DFT results

BiIn3S6 in P21/m / r2SCAN+rVV10 / V/N 23 Å3/atom
CaSn(BO3)2 in R-3 / r2SCANh / V/N 11 Å3/atom [experimental value: volume 10.96 Å³/atom (diffraction)]
tetragonal PbTiO3 in P4mm / r2SCAN / V/N 13 Å3/atom [experimental value: volume 12.68 Å³/atom (298 K, diffraction)]
ordered Mg0.8Cd0.2Te in P3m1, #156 / r2SCAN+rVV10 / V/N 34 Å3/atom
ErZnAsO in P4/nmm / r2SCAN / V/N 17 Å3/atom
double perovskite Ca2FeWO6 / r2SCAN+U / V/N 12 Å3/atom
ScAu2 in I4/mmm, #139 / r2SCAN / V/N 18 Å3/atom
Tl4As2S5 in Cm / r2SCAN+rVV10 / V/N 27 Å3/atom
Sc2Zr3N4 in C2/m, #12 / r2SCAN / V/N 13 Å3/atom
Hf3GeC2 in P63/mmc, #194 / r2SCAN / V/N 15 Å3/atom
GdZnIn2 in C2/m, #12 / r2SCAN / V/N 23 Å3/atom
SrAg2Bi2 in P4/nmm, #129 / r2SCAN / V/N 28 Å3/atom
spodumene (LiAlSi2O6) / r2SCAN / V/N 10 Å3/atom [experimental value: volume 9.76 Å³/atom (298 K, diffraction)]
Mn7Si3O14 in P21, #4 / r2SCAN / V/N 11 Å3/atom
Nb4O5 in P42/nmc, #137 / r2SCAN / V/N 12 Å3/atom [experimental value: volume 11.83 Å³/atom (diffraction)]
BaIn2Sb4 in Pmn21, #31 / r2SCAN / V/N 38 Å3/atom